DFT results

According to r²SCAN, Ba2SrPt9 in R-3m has an atomic volume of 20.0 Å3/atom.
According to r²SCAN+rVV10, La₃RuTe in #62 has an atomic volume of 30.1 Å3/atom.
At the r²SCAN+U level, Sr2Ca6Mn8O23 in Pmm2 shows an atomic volume of 11.0 Å3/atom.
According to r²SCAN, PuZn₃As₃ in #148 has an atomic volume of 21.8 Å3/atom.
At the r²SCAN level, La₃Pd₃Ge in #44 shows an atomic volume of 24.8 Å3/atom.
At the r²SCAN level, CrFe₅Ni₆ in #12 shows an atomic volume of 11.3 Å3/atom.
At the r²SCAN+rVV10 level, Ga₂PoSe₂ in #109 shows an atomic volume of 28.7 Å3/atom.
At the r²SCAN level, TaV6W5 in Immm shows an atomic volume of 14.6 Å3/atom.
At the r²SCAN level, MgRhZn in #38 shows an atomic volume of 14.6 Å3/atom.
At the r²SCAN level, RbK₂PuO₅ in #71 shows an atomic volume of 18.4 Å3/atom.
According to r²SCAN, Sc₂Rh₂Ga in #71 has an atomic volume of 17.4 Å3/atom.
According to r²SCAN, CuCo₂Se₄ in #12 has an atomic volume of 17.1 Å3/atom.
At the r²SCAN level, RbAgSeO₄ in #173 shows an atomic volume of 18.8 Å3/atom.
At the r²SCAN level, BaNiRuAs2 in I-4m2 shows an atomic volume of 20.7 Å3/atom.
At the r²SCAN level, LaPd₇Bi₂ in #139 shows an atomic volume of 20.0 Å3/atom.
According to r²SCAN, Sc₃Ru₂In in #123 has an atomic volume of 18.3 Å3/atom.
At the r²SCAN+rVV10 level, Ba₂FeSbSe₅ in #62 shows an atomic volume of 29.5 Å3/atom.
According to r²SCAN, Cs₃In₅Ga₄ in #119 has an atomic volume of 31.2 Å3/atom.
At the r²SCAN level, Y₂HfAl₉ in #123 shows an atomic volume of 18.3 Å3/atom.
According to r²SCAN+rVV10, C₁₇H₁₂Br₂N₄O₂S in #2 has an atomic volume of 11.2 Å3/atom.
At the r²SCAN level, NbW₂Fe₉ in #166 shows an atomic volume of 12.9 Å3/atom.
According to r²SCAN+U, Ba2MnNbO6 in C2/c has an atomic volume of 13.4 Å3/atom.
According to r²SCAN, Th₂N₃H in #156 has an atomic volume of 14.3 Å3/atom.
According to r²SCAN+rVV10, CsPbRuBr6 in C2 has an atomic volume of 35.7 Å3/atom.
According to r²SCAN+rVV10, C₁₂H₁₄N₄O₄Zn in #15 has an atomic volume of 9.7 Å3/atom.
At the r²SCAN level, LuNiZn₄ in #187 shows an atomic volume of 15.3 Å3/atom.
According to r²SCAN, Mn₅Sb in #65 has an atomic volume of 15.7 Å3/atom.
At the r²SCAN+rVV10 level, C₅H₇N₁₁O₆ in #2 shows an atomic volume of 9.5 Å3/atom. Experimentally, it has a volume of 9.97 Å³/atom (150 K, diffraction).
At the r²SCAN+U level, MgVO₂ in #227 shows an atomic volume of 9.7 Å3/atom.
At the r²SCAN level, NbCrCo in #74 shows an atomic volume of 13.4 Å3/atom.
At the r²SCAN+rVV10 level, Sr₆AsP₃ in #14 shows an atomic volume of 33.6 Å3/atom.
At the r²SCAN level, Na₃Cd₂PaS₆ in #12 shows an atomic volume of 21.8 Å3/atom.